First-principles data

DFT (PBEsol) gives HoFe2Ge2 (I4/mmm, #139) (compare: elements) (remark: 4f levels left out) a V0 (PBEsol) of 15.32 Å^3/atom and an E_form at the PBEsol level of -0.518 eV/atom.
DFT (PBEsol) predicts that ScHf3N4 (Pm-3m, #221) (compare: mixture) has a V0 (PBEsol) of 11.30 Å^3/atom and an E_form at the PBEsol level of -1.978 eV/atom.
DFT (PBEsol) predicts that Hf4TiC5 (R-3m) (compare: mixture) has a V0 (PBEsol) of 11.77 Å^3/atom and an E_form at the PBEsol level of -0.950 eV/atom.
Measurements on NbIrGe (Pnma) find a volume of 15.52 Å³/atom (diffraction). DFT (PBEsol) predicts that NbIrGe (Pnma, #62) (compare: structure) has a V0 (PBEsol) of 15.36 Å^3/atom and an E_form at the PBEsol level of -0.575 eV/atom.
DFT (PBEsol) predicts that Ni4Sb3Te5 (R3, #146) (compare: mixture) has a V0 (PBEsol) of 20.55 Å^3/atom and an E_form at the PBEsol level of -0.247 eV/atom.
DFT (PBEsol) gives Hf2TiO6 (P4_2/mnm, #136) (compare: mixture) a V0 (PBEsol) of 11.73 Å^3/atom and an E_form at the PBEsol level of -3.356 eV/atom.
Experimentally, K2Ni12As7 (P-6) has a volume of 13.72 Å³/atom (diffraction). DFT (PBEsol) predicts that K2Ni12As7 (P-6, #174) (compare: mixture) has a V0 (PBEsol) of 13.76 Å^3/atom and an E_form at the PBEsol level of -0.293 eV/atom.
DFT (PBEsol) gives TbPdAs (Pnma, #62) (compare: elements) (remark: 4f levels left out) a V0 (PBEsol) of 18.67 Å^3/atom and an E_form at the PBEsol level of -1.247 eV/atom.
DFT (PBEsol) gives Nb2RuB2 (P4/mnc, #128) (compare: mixture) a V0 (PBEsol) of 11.65 Å^3/atom and an E_form at the PBEsol level of -0.673 eV/atom.
DFT (PBEsol) predicts that half-Heusler VRuSb (F-43m) (compare: mixture) has a V0 (PBEsol) of 17.75 Å^3/atom and an E_form at the PBEsol level of -0.204 eV/atom.
In the lab, Sc3SnB (Pm-3m) shows a volume of 19.10 Å³/atom (diffraction). DFT (PBEsol) gives Sc3SnB (Pm-3m) (compare: elements) a V0 (PBEsol) of 19.49 Å^3/atom and an E_form at the PBEsol level of -0.639 eV/atom.
DFT (PBEsol) predicts that Ti6N5 (C2/m, #12) (compare: elements) has a V0 (PBEsol) of 10.12 Å^3/atom and an E_form at the PBEsol level of -1.853 eV/atom.